Computed values

Measurements on Zr3O (R-3c) find a volume of 17.83 Å³/atom (diffraction). Within r²SCAN, zirconium oxide (Zr3O) (space group No. 162) is found to have an atomic volume of 18 Å^3/atom.
lithium magnesium iron arsenide (Li3MgFe4As4) (space group No. 25) was studied in r²SCAN, where its atomic volume equals 16 Å^3/atom.